DFT results

With r²SCAN+rVV10, we obtain for K3NdAs2S8 (space group C2/c) a mean phonon frequency (K) of 99 cm-1, a mean phonon frequency (Nd) of 109 cm-1, a mean phonon frequency (As) of 226 cm-1 and a mean phonon frequency (S) of 222 cm-1.
With r²SCAN, we obtain for Na3IrO4 (space group #65) a mean on site force constant (Na) of 78 N/m, a mean on site force constant (Ir) of 637 N/m and a mean on site force constant (O) of 203 N/m.
Calculations on holes in Ta3AlC2 MAX phase with HSE06 with spin–orbit coupling yield a Seebeck coefficient at 900 K (doping 1e+18 per cm³) of -16 μV/K, a Seebeck coefficient at 900 K (doping 1e+19 per cm³) of -15 μV/K, a Seebeck coefficient at 900 K (doping 1e+20 per cm³) of 4 μV/K and a Seebeck coefficient at 900 K (doping 1e+21 per cm³) of 77 μV/K.
Calculations on BiTeI (space group P3m1) with r²SCAN+rVV10 (remark: without LO-TO splitting) yield a highest zone-center phonon frequency of 153 cm⁻¹. In the lab, it shows a highest zone-centre phonon of 150 cm⁻¹ (trigonal layered ambient-pressure phase, single crystal, polarised Raman spectroscopy).
With r²SCAN with spin–orbit coupling, we obtain for electrons in Cd2ZnS3 (space group #44) a Seebeck coefficient at 600 K (doping 1e+18 per cm³) of -359 μV/K, a Seebeck coefficient at 600 K (doping 1e+19 per cm³) of -175 μV/K and a Seebeck coefficient at 600 K (doping 1e+20 per cm³) of -55 μV/K.
Calculations on electrons in AgAlSiTe4 (space group #82) with r²SCAN with spin–orbit coupling yield a Seebeck coefficient at 900 K (doping 1e+18 per cm³) of -554 μV/K, a Seebeck coefficient at 900 K (doping 1e+19 per cm³) of -360 μV/K, a Seebeck coefficient at 900 K (doping 1e+20 per cm³) of -179 μV/K and a Seebeck coefficient at 900 K (doping 1e+21 per cm³) of -80 μV/K.
Calculations on ZnCrO4 (space group #63) (for T = 300 K) with r²SCAN yield a frequency below which heat is carried (50%) of 72 cm-1 and a frequency below which heat is carried (90%) of 191 cm-1.
With r²SCAN+U+rVV10, we obtain for NiSb2F12 (space group #2) a net magnetic moment of 0.00 μB per atom.
Calculations on V2CAs (space group #194) with r²SCAN yield a computed band gap of 0.00 eV. As measured, it has a band gap of 0 eV (MAX phase, a metal, no gap).
With r²SCAN, we obtain for Pb3ZrTi2O9 (space group #8) (remark: signs depend on the cell's orientation) a second-harmonic coefficient (d33) of -12.6 pm/V, a second-harmonic coefficient (d12) of -11.8 pm/V, a second-harmonic coefficient (d11) of -11.1 pm/V, a second-harmonic coefficient (d31) of 8.86 pm/V, a second-harmonic coefficient (d32) of -8.23 pm/V and a second-harmonic coefficient (d13) of -1.88 pm/V.
With HSE, we obtain for DyPdSb (space group #186) a undoped carriers of each sign (300 K) of 8e+19 per cm³, a undoped carriers of each sign (600 K) of 1e+20 per cm³ and a undoped carriers of each sign (900 K) of 1.4e+20 per cm³.
With r²SCAN and r²SCAN+rVV10, we obtain for BiGaSe3 (space group #40) a static dielectric constant of 16.7.
Calculations on SrMgCo(PO4)2 (space group #2) with r²SCAN+U and HSE06 yield a highest polar longitudinal frequency of 1171 cm-1.
Calculations on orthorhombic kappa-Ga2O3 with r²SCAN (remark: without LO-TO splitting) yield a highest zone-center phonon frequency of 776 cm⁻¹. Experimentally, Ga2O3 (orthorhombic kappa (epsilon), Pna21) has a highest zone-centre phonon of 782.3 cm⁻¹ (film, 293 K, polarized micro-Raman).
Calculations on Zn2Si2SbAs3 (space group C2) (at 600 K) with r²SCAN yield a lattice thermal conductivity of 7.4 W/(m K), an isotopically pure lattice thermal conductivity of 7.5 W/(m K), a lattice thermal conductivity in 100 nm grains of 3.8 W/(m K), a lattice thermal diffusivity of 4.2 mm²/s, an isochoric heat capacity of 1.77 MJ/(m³ K) and a heat capacity weighted anharmonic linewidth percent of frequency of 1.4.
With r²SCAN+rVV10 and r²SCAN, we obtain for Pb2Bi2Se5 (space group #164) an electron Frohlich coupling of 0.569, an electron polaron binding of 11 meV, an electron polaron mass of 0.21 m_e, a hole Frohlich coupling of 0.700, a hole polaron binding of 13 meV and a hole polaron mass of 0.34 m_e.